Formula, Symmetry, Theory, Mean atomic volume [A^3/atom], expt.
Hf2NPSe, No. 62, r2SCAN+rVV10, 18.0, -
Ca2Cu2O5, Pna21, r2SCAN, 12.8, -
Zr6NS8O33F9, P1, r2SCAN, 22.0, -
Al2HgNb2Si2Zn2, No. 63, r2SCAN, 16.2, -
Cr5Ge, No. 164, r2SCAN, 13.2, -
VI3, P63/mcm, r2SCAN+U+rVV10, 35.9, -
BaSrZrO4, Pmmn, r2SCAN, 16.1, -
NbZn, No. 123, r2SCAN, 15.9, -
PrNi3, R-3m, r2SCAN, 14.9, -
HfMnNiZn2Ge4, Pmm2, r2SCAN, 17.5, -
Nb5Si3, No. 140, r2SCAN, 16.1, volume = 16.03 Å³/atom (diffraction)
Mn3O6W, No. 146, r2SCAN+U, 11.5, Mn3O6W (R-3): volume = 11.96 Å³/atom (diffraction)
As5RuSi2Sn, No. 2, r2SCAN+rVV10, 20.4, -
Ba2AgSbO5, Cmcm, r2SCAN, 15.9, -
LiLa2V3O6(CO3)2, P-1, r2SCAN, 11.3, -
Cu5FO4, No. 11, r2SCAN+rVV10, 12.2, -